Simulation summary

HfNbMn2 [Fm-3m] by SevenNet-0 (machine-learned potential) -> E$_{form}$ -0.15 eV/atom
BaAgSbSe3 [P21/m] by DFT-PBEsol -> minimum distance between any two atoms 2.680 Å
CoCu4, (0001) film, about 10 Å thick ({111} on the underlying cubic axes) by HSE03 -> calculated E$_g$ 0.00 eV
ordered Ba$_{0.5}$Sr$_{0.25}$Ca$_{0.25}$ [F$\bar{4}$3m, no. 216] by PET-MAD-S 1.6 (machine-learned potential) -> G$_{Hill}$ 5.07 GPa, Young's modulus (Voigt–Reuss–Hill average) 13.13 GPa, elastic modulus C$_{11}$ 12.24 GPa, elastic modulus C$_{12}$ 9.89 GPa, elastic modulus C$_{44}$ 11.85 GPa, ν (Hill average) 0.295
(100) BiCaO$_2$I surface [I4mm, no. 107], 4.0 Å film by DFT-PBEsol -> E$_{vac}$ − E$_{VBM}$ 5.77 eV
PbHgSSe [P3m1], Ga substituting for Pb, 1 in 9 by DFT-r2SCAN (remark: doubtful) -> ΔE$_{sub}$ 0.77 eV
LaAg9Zn3 [P-1], neutral Zn-on-Ag antisite (14-fold site), 26-atom cell by DFT-r2SCAN -> mean outward relaxation of the nearest neighbours around the defect -0.018 Å, largest displacement of a host atom 0.148 Å
ordered Hf$_{0.5}$Ti$_{4.5}$Ge$_3$ [P312, no. 149], As substitutional on Ge (AsGe), 1 in 12 by DFT-r2SCAN -> a-axis length 7.589 Å, unit cell dimension c 5.261 Å, average distance from the dopant site to its 11 nearest neighbors 2.786 Å, ΔV$_{atom}$/V$_{atom}$ -0.137 %
chalcopyrite-type SnZnSb$_2$, Mg substitutional on Zn (MgZn), 1 in 10 by DFT-HSE06 -> calculated largest E$_g$ near the Fermi energy 0.617 eV, calculated electronic gap between occupied and empty levels 0.617 eV; vs expt.: undoped SnZnSb2 (chalcopyrite, I-42d): band gap 0.4 eV (298 K)
MgI$_2$ [P3m1, no. 156] by HSEsol -> calculated E$_g$^dir 4.682 eV
Y3Au2Al [P4/mmm], neutral Al-on-Au antisite, 24-atom cell by DFT-r2SCAN -> DOS within ~0.4 eV of E$_F$ 0.537 states/eV per atom
IrFe$_3$Sc$_2$ [P6$_3$/mmc, no. 194], Mn substitutional on Fe (MnFe), 1 in 18 by DFT-PBEsol (remark: doubtful) -> DOS within ~0.4 eV of E$_F$ 0.962 states/eV per atom, total spin magnetic moment of the cell 0.100 μ_B, largest local spin magnetic moment μ$_{spin}$ 1.451 μ_B
Li2AgTlCl6 [R3], Al substituting for Tl, 1 in 4 by PBEsol+D3 -> calculated electronic gap between occupied and empty levels 1.373 eV
(10$\bar{1}$0) Y$_3$Sb$_2$S surface [P$\bar{3}$m1, no. 164], 14.4 Å film by DFT-HSE06 -> calculated E$_g$ 0.00 eV
In$_3$Cu$_4$ScO$_8$ [P2/m, no. 10], neutral vacant Cu site (VCu) (site 2 of 2), 32-atom cell, from the pure elements by DFT-PBEsol (remark: doubtful) -> E$_f$ 1.20 eV
(110) In$_3$Pd$_2$Mg$_2$ surface [C2/m, no. 12], 7.8 Å film by DFT-PBEsol -> DOS within ~0.2 eV of E$_F$ 0.412 states/eV per atom
(110) Ir$_2$TaZr surface [P4/mmm, no. 123], 4.2 Å film by HSE12s -> vacuum work function 4.04 eV
HfAsP [P4/nmm], (100) surface, 10.7 Å film by HISS (remark: doubtful: it includes the strain energy of another functional's geometry) -> surface energy γ 1.52 J m⁻²
(10$\bar{1}$0) Cu$_4$Ag$_5$ surface [P31m, no. 157], 12.4 Å film by MEAM (force field) -> surface energy γ 0.92 J m⁻²
Pd$_2$Ta [Immm, no. 71], Sb substitutional on Ta (SbTa), 1 in 9 by r2SCAN+SOC (remark: doubtful: it includes the strain energy of another functional's geometry) -> ΔE$_{sub}$ 0.79 eV
AuRb$_2$Cl [R$\bar{3}$m, no. 166], S substitutional on Cl (SCl), 1 in 7 by DFT-r2SCAN (remark: doubtful: two programs disagree under PBEsol) -> largest local spin magnetic moment μ$_{spin}$ 0.858 μ_B
AgTi, (101)-oriented film, about 14 Å thick, with Au for the outermost Ag by DFT-PBEsol -> DOS within ~0.2 eV of E$_F$ 0.757 states/eV per atom
CeCrS3 [Pnma] by DFT-PBEsol -> a-axis length 7.619 Å, lattice parameter b 3.711 Å, unit cell dimension c 12.70 Å, mass density 5.333 g/cm^3, avg. NN distance r$_{NN}$ 2.459 Å, minimum distance between any two atoms 2.338 Å; vs expt.: a = 7.76, b = 3.79, c = 13.16 Å (on the paper's own axes)
ScBa$_2$AsO$_6$ [Fm$\bar{3}$m, no. 225], N substitutional on O (NO), 1 in 24 by DFT-PBEsol -> ΔE$_{sub}$ 5.07 eV
Co$_2$La$_5$Ge [Fmmm, no. 69], neutral vacant La site (VLa) (14-fold site), 32-atom cell by r2SCAN+rVV10 -> DOS within ~0.4 eV of E$_F$ 0.880 states/eV per atom
Ga$_3$Y$_7$N$_2$ [P2/m, no. 10], Cd substitutional on Ga (CdGa) (16-fold site), 1 in 6 by DFT-HSE06 -> ΔE$_{sub}$ 0.60 eV
Ba4BiSe2 [I41/amd], La substituting for Ba, 1 in 16 by r2SCAN+D3(BJ)-ATM -> ΔE$_{sub}$ 0.79 eV
Al$_2$Ca$_2$O$_5$ [Fmmm, no. 69], Pb substitutional on Al (PbAl) (4-fold site), 1 in 8 by DFT-HSE06 -> calculated largest E$_g$ near the Fermi energy 2.902 eV, calculated electronic gap between occupied and empty levels 1.419 eV, total spin magnetic moment of the cell 1 μ_B, largest local spin magnetic moment μ$_{spin}$ 0.228 μ_B
Ga$_3$Au$_4$La [P4/mmm, no. 123], neutral Au on the Ga site (AuGa) (8-fold site), 32-atom cell by DFT-r2SCAN -> DOS within ~0.4 eV of E$_F$ 0.422 states/eV per atom
GaAu$_6$Mg$_5$ [Immm, no. 71] by MACE-MPA-0 (machine-learned potential) -> E$_{form}$ -0.54 eV/atom
La2SbSe [R-3m], (11-20) surface, 8.9 Å film by DFT-PBEsol -> DOS within ~0.2 eV of E$_F$ 0.523 states/eV per atom
(110) Au$_8$PdMg$_2$ surface [C2/m, no. 12], 11.6 Å film by r2SCAN+SOC (remark: doubtful: it includes the strain energy of another functional's geometry) -> surface energy γ 1.27 J m⁻²